When CaCr2In4 in I4/mmm is calculated with r²SCAN (remark: not the ground state), the net spin moment is 1.1 μ_B/atom. As measured, C7H3F2N (P21/m) at ambient pressure has a volume of 11.80 Å³/atom (172 K, diffraction). We ran PET-OMat-S+D3(BJ) (machine-learned potential) on C7H3F2N in P21/m (at 1.5 GPa) and found that its volume per atom is 11 Å^3/atom. When MoPt3Se5Te3 in P3m1 is calculated with vdW-DF-cx (remark: doubtful: it includes the strain energy of another functional's geometry), the formation energy is -0.2 eV/atom. When Ag2ZnSiO4 in Pc (+1% biaxial strain in the (010) plane) is calculated with r²SCAN, the computed band gap is 1.0 eV. When Mo3Si5C8 in P3m1 is calculated with HSE, the density of states N(E) averaged over approximately E_F ± 0.4 eV is 0.213 states/eV per atom. When C14H14N4O4 in P-1 is calculated with GW (G0W0@PBE), the computed minimum direct energy gap is 4.282 eV. When FeIr2Co in Pmmn is calculated with PET-OMat-S (machine-learned potential) (remark: without LO-TO splitting), the highest-frequency Γ mode without LO–TO splitting is 262 cm-1. We ran MACE-MPA-0 (machine-learned potential) on Hf2Zr2TiSe10 in R3m and found that its bulk modulus B_0 is 85 GPa.